Calculated properties

Experiment gives NbN (Fm-3m) a plasma energy of 7.17 eV (film, 295 K, Drude-Lorentz fit to published optical spectra). Within AM05, WC-type niobium(III) nitride (space group P-6m2) (P = 12 GPa) (remark: doubtful) is found to have an ab-plane unscreened plasma frequency of 1.892 eV.

PdNi (space group P-6m2) was studied in DFT-PBEsol, where its ab-plane unscreened plasma frequency equals 6.011 eV, its c-axis Drude plasma frequency equals 6.059 eV, its orientation-averaged ρλ product equals 5.304 10⁻¹⁶ Ω m², its in-plane ρ_0 × λ (⊥ c) equals 5.674 10⁻¹⁶ Ω m², its ρλ figure of merit for c-axis transport equals 4.692 10⁻¹⁶ Ω m² and its Poisson's ratio ν_H in the Hill approximation equals 0.358.

Within DFT-PBE, tetragonal CrZrN2 (space group P4/mmm) is found to have an ab-plane unscreened plasma frequency of 6.134 eV, a c-axis Drude plasma frequency of 5.428 eV, an orientation-averaged ρλ product of 9.689 10⁻¹⁶ Ω m², an in-plane ρ_0 × λ (⊥ c) of 9.218 10⁻¹⁶ Ω m², a ρλ figure of merit for c-axis transport of 10.79 10⁻¹⁶ Ω m² and a Poisson's ratio ν_H in the Hill approximation of 0.233.

tr6-calcium disilicide (R-3m configuration 2 prior to optimization) was studied in DFT-PBEsol (remark: doubtful), where its ab-plane unscreened plasma frequency equals 3.189 eV.

rhombohedral GaSbTe3 (space group R3m) was studied in PBE+D3(BJ) (remark: doubtful), where its ab-plane unscreened plasma frequency equals 3.286 eV.

Within DFT-PBEsol, tetragonal CuCo (space group P4/nmm) is found to have an ab-plane unscreened plasma frequency of 6.607 eV, a c-axis Drude plasma frequency of 5.725 eV, an orientation-averaged ρλ product of 6.200 10⁻¹⁶ Ω m², an in-plane ρ_0 × λ (⊥ c) of 5.502 10⁻¹⁶ Ω m², a ρλ figure of merit for c-axis transport of 8.311 10⁻¹⁶ Ω m² and a Poisson's ratio ν_H in the Hill approximation of 0.321.